Computed values

vdW-DF2 gives intermetallic Nb₄Al (Fmmm) a DOS near EF (about ±0.2 eV) of 0.982 states/eV per atom.
r²SCAN+D3(BJ) predicts that HgAg₂SiS₂Se₂ (Fmm2) (remark: without LO-TO splitting) has a highest optical phonon frequency at Γ of 487 cm⁻¹.
HSE06+D3 gives C₁₄H₁₄N₄O₆ (P1̄) (uniaxial [010] strain of -2.4%) a calculated smallest direct gap of 3.651 eV, an elastic strain energy of 0.272 meV atom⁻¹ and a uniaxial stress (+ tensile, − compressive) of -0.361 GPa.
r²SCAN+D3(BJ) predicts that TaNTe (P4/nmm) (on the lattice of UNTe) has a DOS near EF (about ±0.2 eV) of 0.319 states/eV per atom.
HSE12s gives cubic perovskite barium bismuthate (under an applied pressure of 6 GPa) a DOS near EF (about ±0.2 eV) of 0.116 states/eV per atom.
DFT-r2SCAN predicts that cesium copper zinc selenide (CsCuZnSe₂) (Cmme) has a crystallographic density Dx of 5.037 g cm⁻³, a mean nearest-neighbour distance of 2.597 Å, a cell length a of 6.240 Å, a lattice constant b of 14.18 Å, a unit-cell parameter c of 6.256 Å and a mean bond length between the Cu site and its 2 nearest neighbours of 2.267 Å.
vdW-DF-C09 predicts that tungsten titanium tin selenide (WTiSn₂Se₈) (C2/m) (under biaxial strain of +0.5% in the (001) plane) (remark: doubtful: the average over energy may be far from the value at the Fermi level itself, and can even change the other way) has a DOS near EF (about ±0.4 eV) of 0.510 states/eV per atom.
DFT-r2SCAN gives lead hafnium sulfide (Pb₂HfS₄) (Pbam) a B0 of 30 GPa.
PET-OMat-S (machine-learned potential) gives Hg₂BeSSe₂ (P3m1) a formation energy from the elements of 0.0 eV atom⁻¹.
DFT-r2SCAN predicts that yttrium iridium germanide (YIrGe₂) (Cmcm) has a V/N of 19 Å³ per atom.
r²SCAN+D3(BJ) gives BiAsTe3 (R3m) a V/N of 31 Å³ per atom.
DFT-r2SCAN predicts that indium tungsten oxide (In₆WO₁₂) (R3̄) has a crystallographic density Dx of 7.506 g cm⁻³, a mean nearest-neighbour distance of 2.024 Å, a cell length a of 9.536 Å, a unit-cell parameter c of 8.973 Å and a mean bond length between the In site and its 6 nearest neighbours of 2.199 Å. Measurements on it find a = 9.472, c = 8.939 Å (diffraction).
PBEsol+DMFT gives lanthanum titanium aluminum oxide (LaTiAl₂O₆) (P3̄m1) (with the lattice vectors of LaLuAl₂O₆) a calculated VBM–CBM gap of 1.1 eV.
r²SCAN+D3(BJ) predicts that MgCa2ZnO4 (Pmm2) has a crystallographic density Dx of 3.501 g cm⁻³, a mean nearest-neighbour distance of 2.164 Å, a cell length a of 3.770 Å, a lattice constant b of 4.530 Å, a unit-cell parameter c of 6.494 Å and a mean bond length between the Ca site and its 5 nearest neighbours of 2.208 Å.
DFT-HSE06 gives Cu₂TeSe₆ (P3̄1m) a lowest zone-center optical phonon frequency (negative if imaginary) of 11.89 cm⁻¹.
DFT-HSE06 predicts that CsGeBiI₆ (P312) has a calculated smallest direct gap of 3.187 eV, a G_Hill of 3.32 GPa, a VRH Young's modulus of 8.83 GPa, an elastic tensor component C11 of 17.03 GPa, an elastic tensor component C12 of 8.66 GPa and an elastic tensor component C13 of 6.39 GPa.
r²SCAN+D3(BJ) gives C₁₂H₁₄N₄O₂ (P2₁/c) (under an applied pressure of 4.5 GPa) a V/N of 7 Å³ per atom. In experiments on C12H14N4O2 (P21/c) at ambient pressure, the volume is 9.33 Å³/atom (288 K, diffraction).
r²SCAN-L predicts that manganese ruthenium gallium nitride (Mn₂RuGaN) (P4/mmm) has a calculated VBM–CBM gap of 0.0 eV.
PET-OMat-S (machine-learned potential) gives palladium titanium telluride (PdTi₂Te₄) (C2/m) a formation energy from the elements of -0.6 eV atom⁻¹.
DFT-r2SCAN predicts that CsMg4N2As (P4/mmm) has a V/N of 20 Å³ per atom.
DFT-PBEsol predicts that scandium silver germanide (ScAgGe₂) (P4/nmm) has a B0 of 95 GPa.
DFT-r2SCAN gives cadmium zinc sulfide (Cd₂ZnS₃) (I4/mmm) a calculated VBM–CBM gap of 0.5 eV.
DFT-PBEsol predicts that intermetallic W₆PtRh (P4/mmm) (+2% [001] uniaxial strain, lateral dimensions fixed) has a DOS near EF (about ±0.2 eV) of 0.899 states/eV per atom, an elastic strain energy of 7.308 meV atom⁻¹ and a uniaxial stress (+ tensile, − compressive) of 7.663 GPa.
DFT-r2SCAN gives Ta3Mo5 (Imm2) (+1% biaxial strain in the (100) plane) a DOS near EF (about ±0.2 eV) of 0.493 states/eV per atom, an elastic strain energy of 4.879 meV atom⁻¹ and a half-trace of the in-plane stress tensor (compression negative) of 4.815 GPa.